Within r2SCAN+rVV10, PbZr₃Si₄O₁₆ (P-4m2) is found to have a mean atomic volume of 11.0 Å3/atom.
Na2CdS2 (Ibam) was studied in r2SCAN, where its mean atomic volume equals 23.6 Å3/atom.
Within r2SCAN+rVV10, TlI (Fm-3m) is found to have a mean atomic volume of 42.0 Å3/atom. Experiment gives TlI (Pm-3m) a volume of 36.99 Å³/atom (diffraction).
Hf4NS (P63/mmc) was studied in r2SCAN, where its mean atomic volume equals 17.3 Å3/atom.